ilmenite NiTiO3 in R-3, neutral Ti vacancy, 40-atom cell by DFT (PBEsol) (remark: not the ground state) -> calculated largest Eg near the Fermi energy 0.268 eV, calculated E_LUMO − E_HOMO 0.000 eV
Ge2SiN4 in Fd-3m, neutral Si-on-Ge antisite, 28-atom cell by HSE06@PBE -> calculated largest Eg near the Fermi energy 2.876 eV, calculated E_LUMO − E_HOMO 2.876 eV
hexagonal WMoS4 in P-6m2, neutral sulfur vacancy (next to 3 W), 24-atom simulation cell by optB88-vdW -> calculated largest Eg near the Fermi energy 0.433 eV, calculated E_LUMO − E_HOMO 0.433 eV [expt.: undoped WMoS4 (alloy, P63/mmc): band gap 1.4 eV (photoluminescence at ambient conditions)]
MgZn2O3 in I-4m2, Y substituting for Mg, under -2.4% of biaxial strain in the (001) plane, 1 in 5 by DFT (r2SCAN) -> calculated largest Eg near the Fermi energy 1.869 eV, calculated E_LUMO − E_HOMO 0.000 eV [expt.: MgZn2O3 (alloy, P63mc): band gap 3.99 eV (film, optical transmission)]
monoclinic GeSi5N8 in Pm, neutral silicon vacancy (site 2 of 5), 28-atom simulation cell by DFT (PBEsol) (remark: doubtful: the moment doesn't fit the electron count, so bands are partly filled on this k-mesh) -> calculated largest Eg near the Fermi energy 3.108 eV, calculated E_LUMO − E_HOMO 0.000 eV
AlTaO4 in Pbcn, neutral O vacancy (next to 1 Al and 2 Ta), 48-atom cell by HSE06@PBE -> calculated largest Eg near the Fermi energy 3.103 eV, calculated E_LUMO − E_HOMO 1.543 eV
cubic Cd3ZnSe4 in P-43m, gallium on the zinc site, 1 of 4 replaced by DFT (r2SCAN) -> calculated largest Eg near the Fermi energy 1.020 eV, calculated E_LUMO − E_HOMO 0.000 eV
B1 CsI, bromine on the iodine site, 1 of 16 replaced by HSE06@PBE -> calculated largest Eg near the Fermi energy 4.929 eV, calculated E_LUMO − E_HOMO 4.929 eV [expt.: undoped CsI (phase not stated): band gap 6.2 eV (Tl-activated, approximate)]
trigonal W3MoS7Se in P3m1, neutral sulfur vacancy (site 7 of 7), 48-atom simulation cell by PBE+D3(BJ) -> calculated largest Eg near the Fermi energy 0.222 eV, calculated E_LUMO − E_HOMO 0.222 eV
O3-type NaCrS2, neutral chromium vacancy, 28-atom simulation cell by optB88-vdW -> calculated largest Eg near the Fermi energy 0.735 eV, calculated E_LUMO − E_HOMO 0.000 eV
trigonal Cd2SeTe in P3m1, antimony on the selenium site, 1 of 9 replaced by DFT (PBEsol) -> calculated largest Eg near the Fermi energy 0.213 eV, calculated E_LUMO − E_HOMO 0.000 eV
MgCdZn2O4 in P3m1 by HSE06@PBE -> calculated largest Eg near the Fermi energy 2.123 eV, calculated E_LUMO − E_HOMO 2.123 eV
LuSc2F9 in Cmmm by hybrid DFT (HSE06) -> calculated largest Eg near the Fermi energy 8.980 eV, calculated E_LUMO − E_HOMO 8.980 eV
triclinic LaScTa2O8 in P1 by DFT (PBEsol) -> calculated largest Eg near the Fermi energy 3.343 eV, calculated E_LUMO − E_HOMO 3.343 eV
trigonal GaAl2As3 in P3m1, neutral arsenic vacancy (next to 3 Al and 1 Ga), 24-atom simulation cell by rSCAN (remark: doubtful: the moment doesn't fit the electron count, so bands are partly filled on this k-mesh) -> calculated largest Eg near the Fermi energy 0.319 eV, calculated E_LUMO − E_HOMO 0.000 eV
orthorhombic MgV2O6 in Amm2 by DFT (r2SCAN) -> calculated largest Eg near the Fermi energy 2.355 eV, calculated E_LUMO − E_HOMO 2.355 eV
triclinic Bi4S3Te3 in P1 by PBE+D3(BJ) -> calculated largest Eg near the Fermi energy 0.473 eV, calculated E_LUMO − E_HOMO 0.473 eV [expt.: Bi2Te1.5S1.5 (alloy, R-3m): band gap 0.2 eV (ARPES at 10-80 K)]
monoclinic Cd4HgS5 in Cm, neutral sulfur vacancy (site 3 of 5), 30-atom simulation cell by PW91 -> calculated largest Eg near the Fermi energy 0.580 eV, calculated E_LUMO − E_HOMO 0.580 eV
Mg2SnGeO6 in R3 by optB88-vdW -> calculated largest Eg near the Fermi energy 2.835 eV, calculated E_LUMO − E_HOMO 2.835 eV
tetragonal HfO2, titanium on the hafnium site, -3% biaxial strain in the (001) plane, 1/8 doping by mBJ -> calculated largest Eg near the Fermi energy 4.379 eV, calculated E_LUMO − E_HOMO 4.379 eV [expt.: undoped HfO2 (phase not stated): band gap 5.5 eV (approximate)]
trigonal HfSnS3Se in P3m1, bromine on the sulfur site (site 2 of 3), 1 of 12 replaced by r2SCAN+D3(BJ) (remark: doubtful: the moment doesn't fit the electron count, so bands are partly filled on this k-mesh) -> calculated largest Eg near the Fermi energy 0.917 eV, calculated E_LUMO − E_HOMO 0.000 eV
MgAg2SnS4 in I-4, Mo substituting for Sn, 1 in 4 by DFT (PBEsol) -> calculated largest Eg near the Fermi energy 0.617 eV, calculated E_LUMO − E_HOMO 0.000 eV
WZ AlAs, phosphorus on the arsenic site, 1 of 24 replaced by hybrid DFT (HSE06) -> calculated largest Eg near the Fermi energy 2.454 eV, calculated E_LUMO − E_HOMO 2.454 eV [expt.: undoped AlAs (phase not stated): band gap 2.2 eV (at 0 or 4 K)]
monoclinic Ga2Al2SnO8 in C2/m by BLYP+D3(BJ) -> calculated largest Eg near the Fermi energy 2.962 eV, calculated E_LUMO − E_HOMO 2.962 eV